First-principles data

Experimentally, TbB2 (P6/mmm) has a volume of 12.20 Å³/atom (diffraction). Calculations on AlB2-type terbium diboride with DFT-PBEsol yield a cell volume per atom of 12.0 Å³/atom.
In the lab, SrGa2S4 (Fddd) shows a = 12.222, b = 20.501, c = 20.843 Å (orthorhombic layered, single crystal, 293 K, Fddd setting, single-crystal XRD, on the paper's own axes). With HSE06+D3, we obtain for SrGa₂S₄ (strontium gallium sulfide) (Fddd, #70) a lattice parameter a of 12.101 angstrom, a lattice constant b of 20.280 angstrom and a unit-cell parameter c of 20.533 angstrom.
Measurements on SnPt (P63/mmc) find a volume of 19.81 Å³/atom (diffraction). With vdW-DF-cx, we obtain for NiAs-type SnPt (P6₃/mmc, #194) a cell volume per atom of 20.1 Å³/atom.
Experimentally, B4C (R-3m) has a refractive index of 3.19 (at 18500 nm). Calculations on rhombohedral tetraboron carbide with revPBE+D3 (remark: of the electrons alone, at long wavelengths) yield a refr. index of 2.89 and an optical anisotropy Δn of 0.291.
Measurements on SrCN2 (R-3m) find a volume of 17.12 Å³/atom (293 K, diffraction). With vdW-DF3-opt2, we obtain for beta-strontium carbodiimide a cell volume per atom of 16.9 Å³/atom.
Measurements on RbCaF3 (Pm-3m) find a band gap of 10.9 eV. Calculations on RbCaF₃ (rubidium calcium trifluoride) (Pm3̄m, #221) with r2SCANh yield a calculated lowest direct bandgap of 8.58 eV.
In experiments on SrTiO3 (Pm-3m), the smallest direct gap is 3.74 eV (photoelectrolysis quantum efficiency). With revTPSS, we obtain for cubic strontium titanium oxide a calculated lowest direct bandgap of 2.32 eV.
Calculations on In₂Li₂GeS₆ (Cc, #9) with r2SCAN+D3 yield a formation enthalpy of -0.94 eV atom⁻¹.